First-principles data

As measured, MgSiN2 (Pna21) has a smallest direct gap of 6.35 eV (film, optical transmittance). According to HSE06@PBE, magnesium silicon nitride (R-3m) has a computed lowest direct bandgap of 6.651 eV.
At the optB86b-vdW level, Fe3TlSe3 (P63/m) (spins alternating (0001) planes) shows a magnetic moment of 0.0 Bohr magnetons per atom.
At the PET-MAD-S 1.6 (machine-learned potential) level, ZrSiCSn (P3m1) shows a lowest zone-centre optic mode frequency (negative when imaginary) of -100.9 cm⁻¹.
According to PBE+D3(BJ), SnHfS2Se2 (P3m1) (-4.5% biaxial strain in (0001), no Poisson relaxation) (remark: doubtful: the gap is so narrow that the bands may be crossed or inverted) has a computed lowest direct bandgap of 0.973 eV.
At the MACE-MPA-0 (machine-learned potential) level, RuRhAl2 (P4/mmm) (+1% uniaxial strain along [110]) shows a strain energy of 1.337 meV per atom and a uniaxial stress (+ tensile, − compressive) of 3.153 GPa.
According to DFT-r2SCAN, Ti2HfPb3O9 (Cmmm) (remark: doubtful) has a me* of 0.79 m_0.
In the lab, unstrained WO3 (phase not stated) shows a band gap of 2.7 eV (indirect, approximate). At the DFT-PBE level, tetragonal WO3 (P4/ncc) (+1.5% biaxial strain in the (100) plane) shows a computed band-gap energy of 0.6 eV.
At the PET-OMat-S+D3(BJ) (machine-learned potential) level, PtHfSe4 (P2/m) shows a lowest zone-centre optic mode frequency (negative when imaginary) of -59.24 cm⁻¹.